Computed values

[r2SCAN meta-GGA] monoclinic WMo3N2 (Cm), -4.5% biaxial strain in the (001) plane: density of states within about 0.4 eV of the Fermi level = 0.486 states/eV per atom, energy relative to the unstrained cell = 61.89 meV/atom, mean in-plane stress, positive in tension = -20.71 GPa
[SevenNet-l3i5+D3(BJ) (machine-learned potential)] 2H delafossite silver aluminate, +3% biaxial strain in the (0001) plane: energy relative to the unstrained cell = 20.93 meV/atom, mean in-plane stress, positive in tension = 9.450 GPa
[DFT (PBE)] rhombohedral CaB2PtO6 (R-3), +1% biaxial strain in the (10-10) plane: lattice constant c = 16.38 Å, density = 5.272 g/cm³, mean distance to the nearest neighbour = 1.553 Å, shortest distance from Ca to its first shell of neighbours = 2.393 Å, longest distance from Ca to its first shell of neighbours = 2.406 Å, strain normal to the (10-10) plane = -0.764 %
[DFT (PBE)] orthorhombic SmTiFe11C (Imm2): lattice constant a = 4.888 Å, lattice constant b = 8.546 Å, lattice constant c = 8.479 Å
[rigid-ion Morse (force field)] MgZn5O6 (P3m1), -1% biaxial strain in the (0001) plane: volume = 11.6 Å³/atom
[DFT-LDA] orthorhombic tungsten difluoride dioxide (Pmc2_1), +2% biaxial strain in the (100) plane: theoretical smallest direct gap = 3.248 eV
[r2SCAN meta-GGA] matlockite (PbFCl) (P4/nmm), at 2 GPa: volume = 19.7 Å³/atom; vs measured: PbFCl (P4/nmm) at ambient pressure: volume = 20.40 Å³/atom (diffraction)
[AM05] CoAu (R-3m): net magnetic moment = 0.88 μB/atom
[MACE-MPA-0 (machine-learned potential)] monoclinic SnGeBi4Te8 (C2/m), -2.25% biaxial strain in the (001) plane, other dimensions held: energy relative to the unstrained cell = 9.261 meV/atom, mean in-plane stress, positive in tension = -2.141 GPa
[r2SCAN meta-GGA] rhombohedral CoNiSi4 (R-3m), +2% biaxial strain in the (0001) plane: density of states within about 0.2 eV of the Fermi level = 0.174 states/eV per atom, energy relative to the unstrained cell = 11.77 meV/atom, mean in-plane stress, positive in tension = 7.282 GPa
[DFT (PBEsol)] hexagonal dihafnium sulfide (P6_3/mmc), at 12 GPa (remark: doubtful: the average over energy may be far from the value at the Fermi level itself, and can even change the other way): density of states within about 0.2 eV of the Fermi level = 0.407 states/eV per atom
[DFT (PBE)] Ge13Sn3 (Cm): density of states within about 0.4 eV of the Fermi level = 0.080 states/eV per atom
[r2SCAN meta-GGA] Pd3Nb2Se8 (Pbam): formation energy = -0.73 eV/atom
[DFT (PBEsol)] monoclinic tungsten trioxide (P2_1/c), +0.8% biaxial strain in the (001) plane (remark: doubtful): mean electron effective mass = 0.37 m_e; vs measured: unstrained WO3 (P21/c): electron mass = 0.9 m_e (298 K, approximate value)
[r2SCAN meta-GGA] orthorhombic V2MoN3 (Immm), on the lattice of Ti2MoN3 (remark: doubtful): density of states within about 0.2 eV of the Fermi level = 0.697 states/eV per atom, spin polarisation near the Fermi level = 44.61 %, largest spin moment on one atom = 1.269 μB
[MACE-MPA-0 (machine-learned potential)] rhombohedral TiNbC2 (R-3m): volume = 10.8 Å³/atom
[DFT (PBEsol)] monoclinic RuCo (Cm), -3% uniaxial strain along [001]: volume = 11.6 Å³/atom
[RPBE] hexagonal TeP2 (P6_3/mmc): density of states within about 0.2 eV of the Fermi level = 0.586 states/eV per atom
[DFT-LDA] Ga4N3Cl3, isolated sheet, +2% uniaxial strain along a shortest lattice vector: mean electron effective mass = 0.35 m_e
[DFT (PBEsol)] tetragonal FeNi (P4/mmm), on the lattice of FePt (remark: without LO-TO splitting): highest zone-center phonon frequency = 177 cm-1
[r2SCANh] cubic BST50 (Fm-3m), +2.4% biaxial strain in the (110) plane: theoretical smallest direct gap = 2.852 eV; vs measured: BaSrTi2O6 (alloy, Pm-3m): smallest direct gap = 3.96 eV (film, optical transmittance)
[LAK] cubic NaSrNbBiO6 (F-43m), on the lattice of NaBaNbBiO6: density of states within about 0.2 eV of the Fermi level = 0.164 states/eV per atom
[DFT (PBE)] W2CrO9 (Cmmm): formation energy = -1.81 eV/atom
[r2SCAN meta-GGA] triclinic potassium manganese phosphate (P-1): largest spin moment on one atom = 4.540 μB